First-principles data

We ran r2SCAN+rVV10 on the K-Cd-Pb compound K$_2$CdPb (Cmcm) and found that its volume is 38 Å³/atom. Experiment gives K2CdPb (Ama2) a volume of 38.04 Å³/atom (diffraction).

When In2S3 (I41/amd) is calculated with hybrid DFT (HSE06), the volume is 24 Å³/atom. When it is measured, the volume is 23.49 Å³/atom (293 K, diffraction).